DFT results

- RuCo₂Ni (R3m), (11-20) face, film 6.3 angstroms in thickness: HSE06 (remark: doubtful: the run may have ended in a false, metastable or unconverged electronic or spin state) net spin moment 1.51 Bohr magnetons per atom
- GaAl₄N₂P₃ (I-4m2), (100) face, film 7.2 angstroms in thickness: r2SCAN+D3(BJ) surface energy per unit area 1.11 J/m^2
- HfZrS₂Se₂ (P3m1), Br_S center (site 3 of 4), site fraction 1/12: PBEsol0 (remark: doubtful) calculated width of the largest electronic gap close to EF 0.849 eV, total magnetization of the cell 0.500 Bohr magnetons, largest local spin magnetic moment μ_spin 0.102 Bohr magnetons
- Sn₂Ge₄TeS₅ (Pm): PBEsol (remark: doubtful: the gap is so narrow that the bands may be crossed or inverted) calculated energy band gap 0.10 eV
- Nb₂Cr₃Co (R-3m), Cu_Co center, site fraction 1/4: PBEsol substitutional energy 0.50 eV
- MgCN₂ (P6₃/mmc), Au_Mg center, site fraction 1/18: DD-RSH-CAM calculated energy separation between the highest filled and lowest empty states 3.372 eV, total magnetization of the cell 1 Bohr magnetons, largest local spin magnetic moment μ_spin 0.525 Bohr magnetons
- Ce₂O₂S (P-3m1), (11-20) face, film 7.8 angstroms in thickness: HSE06 net spin moment 0.40 Bohr magnetons per atom
- NiSi (Pmmn): HSE06 electronic density of states near the Fermi level (within about 0.4 eV) 0.209 states/eV per atom
- InAl₅As₆ (R3), neutral In_Al center (site 3 of 3), 24-atom supercell, elemental reference states: MACE-MPA-0+D3(BJ) (machine-learned potential) formation energy 0.63 eV
- MnNi₂Zn (I4/mmm), (100) face, film 7.5 angstroms in thickness: r²SCAN (remark: doubtful: it includes the strain energy of another functional's geometry) surface energy per unit area 1.99 J/m^2
- LaAlNb₂O₈ (P2): SevenNet-l3i5+D3(BJ) (machine-learned potential) average volume per atom 12.2 Å³ per atom
- Li2Ba2SbBi (P-6m2): LDA (remark: doubtful: it includes the strain energy of another functional's geometry) formation energy -0.94 eV atom⁻¹
- rock-salt InP, Te_P center, site fraction 1/27: r²SCAN substitutional energy -0.30 eV
- CaV3Sb4 (Fmmm): r²SCAN a-axis lattice constant 5.602 angstrom, unit cell dimension b 9.755 angstrom, unit-cell parameter c 24.12 angstrom
- AgCu2PS4 (Pmn21), C substituting for S (site 1 of 3), 1 in 16: r2SCAN+D3(BJ) total magnetization of the cell 1.953 Bohr magnetons, largest local spin magnetic moment μ_spin 0.412 Bohr magnetons
- Li4Al3GaSe8 (I-4m2): r²SCAN mixing enthalpy with respect to P-4m2 LiGaSe₂ and P-4m2 LiAlSe₂ 0.424 meV/atom
- Ag₃Cu₂Al₃ (P3m1), neutral Al_Cu center (next to 3 Ag and 9 Cu), 32-atom supercell, elemental reference states: WC (remark: doubtful: it includes the strain energy of another functional's geometry) formation energy -0.97 eV
- Y₂₅Sb₅Se₁₈Cl₂ (P1), middle dopant pair: PET-MAD-S 1.6 (machine-learned potential) pair interaction energy (negative = attractive) -0.120 eV
- La₂FeSnO₆ (R-3), Y_La center, site fraction 1/6: r2SCAN+rVV10 (remark: not the ground state) total magnetization of the cell 12 Bohr magnetons, largest local spin magnetic moment μ_spin 3.566 Bohr magnetons
- CoNi₃Cu₂Al₆ (Amm2), Pb_Al center (next to 6 Al, 2 Cu and 6 Ni), site fraction 1/12: PBEsol substitutional energy 2.72 eV
- CsKCdPb (Ama2), Ba substituting for K, 25% Ba: PBEsol (remark: doubtful) total magnetization of the cell 0.397 Bohr magnetons, largest local spin magnetic moment μ_spin 0.031 Bohr magnetons
- tetragonal AgGaS₂, B_Ga center, dopant: B, 25%: HSE06 calculated width of the largest electronic gap close to EF 2.527 eV, calculated energy separation between the highest filled and lowest empty states 2.527 eV; vs measured: undoped AgGaS2 (I-42d): band gap = 2.7 eV (77 K, photoluminescence excitation)
- CsSrSbBr6 (P312), (11-20) surface, 11.4 Å film: HSE06 surface energy per unit area 0.14 J/m^2
- Ba3Au2Ge4 (C2/m), neutral Ge-on-Au antisite, 27-atom cell, from the pure elements: PET-OMat-S (machine-learned potential) formation energy 0.39 eV